formula; space group; system; method; remark; calculated band gap [eV]; experiment
needle-like SrHfSe3; Pnma; -; an optimally tuned hybrid with spin-orbit coupling; -; 1.2; -
AlMn3TiHf; #160; -; DFT (r2SCAN); -; 0.0; -
alpha-Mg2P2O7; P21/c; -; hybrid DFT (HSE06); -; 7.3; -
Mo7AlO12; #148; -; r2SCAN+U; -; 3.1; -
Ba3BiSnO4; Aem2; -; DFT (r2SCAN); -; 0.0; -
MnNBr; #59; -; hybrid DFT (HSE06); -; 0.3; -
Ag3VO4 (silver orthovanadate); #160; -; DD-r2SCANH with spin-orbit coupling; -; 2.6; -
Li2Si2O5·10H2O; C2; -; DFT (r2SCAN); -; 5.5; -
BaZrO3 (barium zirconate); #140; -; hybrid DFT (HSE06); -; 4.7; BaZrO3 (cubic perovskite, Pm-3m): band gap = 5.3 eV
ScW; P4/mmm; -; DFT (r2SCAN); -; 0.0; -
Rb3Fe2GaO6; P21; -; hybrid DFT (HSE06); -; 4.4; -
Sn2Pb2SrBa; #10; -; DFT (r2SCAN); -; 0.0; -
LiBe3O5B; #4; -; hybrid DFT (HSE06); -; 8.5; -
Fe3O4 (iron(II,III) oxide); #51; -; r2SCANh; -; 0.0; -
Cd4HgTe5; #160; -; hybrid DFT (HSE06); -; 1.0; Cd4HgTe5 (alloy, F-43m): band gap = 1.05 eV (300 K, optical transmission)
Cs4CuSb3; P21; -; DFT (r2SCAN); -; 0.6; -
TaFe4Si; P63mc; -; DFT (r2SCAN); -; 0.0; -
NbHf2O6; #14; -; hybrid DFT (HSE06); -; 1.5; -
AlAgO3; #51; -; hybrid DFT (HSE06); -; 1.8; -
AgSbO3; F-43m; -; r2SCANh; -; 1.8; AgSbO3 (R-3): optical gap = 2.5 eV (at room temperature, by spectroscopic ellipsometry, on a pressed pellet)
Fe3Nb3H; #227; -; DFT (r2SCAN); -; 0.0; -
PdC (palladium monocarbide); #11; without spin polarization; r2SCAN+rVV10; -; 0.0; -
Ti3Mn2N5; #129; -; DFT (r2SCAN); -; 0.0; -
HfYbDy; #129; -; DFT (r2SCAN); 4f levels left out; 0.0; -
NaLiTe; P4/nmm; -; hybrid DFT (HSE06); -; 3.1; -
SnLu6Sr6Rb8Te7O42; #2; -; hybrid DFT (HSE06); -; 3.6; -
CaS3O9; #5; -; GW (G0W0@r2SCAN); -; 6.7; -
Ag3AlP2; Cmce; -; r2SCAN+rVV10; -; 0.4; -
NaGaH4 (sodium gallium hydride); #141; -; r2SCANh; -; 5.0; -
Li5AsO; #11; -; an optimally tuned hybrid with spin-orbit coupling; -; 2.6; -
LaMg2AsS5; C2; -; r2SCAN+rVV10; -; 1.6; -
monoclinic CoSb2; P21/c; no spin; r2SCAN+rVV10; -; 0.0; CoSb2 (P21/c): band gap = 0.17 eV (thermal gap)